Calculated properties

compound & symmetry & case & functional & remark & result & experimental value \\
\hline
β-Si$_{3}$N$_{4}$ & P6$_{3}$/m, hexagonal & carbon on the nitrogen site (site 1 of 2), 1/16 substitution & DFT-PBE & doubtful: it includes the strain energy of another functional's geometry & ΔE$_{sub}$ 3.3 eV & - \\
Ba1 S1 Se1 & Cc, monoclinic & (010) facet, 4.9 Å thick film & DFT-PBE & - & IP 5.3 eV & - \\
pyrite-type PtP$_{2}$ & - & (001) facet, 11.4 Å thick film & DFT-PBEsol & - & IP 5.4 eV & - \\
Al1 Pd4 Zn1 & Pmn2$_{1}$, orthorhombic & (100) facet, 6.1 Å thick film & PET-MAD-S 1.6 (machine-learned potential) & - & E$_{surf}$ 1.6 J/m2 & - \\
V & Im$\bar{3}$m, cubic & - & WC & - & average volume per atom 13 Å³/atom & volume = 13.86 Å³/atom (diffraction) \\
C1 Mo2 N4 Si1 Ta4 & Imm2, orthorhombic & - & DFT-PBE & - & DOS within ~0.4 eV of E$_{F}$ 0.352 states/eV per atom & - \\
rocksalt PbSe & Fm$\bar{3}$m, cubic & (110) facet, 4.4 Å thick film & rVV10 & - & EA 3.5 eV & PbSe (Fm-3m): electron affinity = 4.2 eV \\
YPt2Si2 & P4/nmm & neutral Pt vacancy (5-fold site), 30-atom cell & BLYP & - & DOS within ~0.4 eV of E$_{F}$ 0.467 states/eV per atom & - \\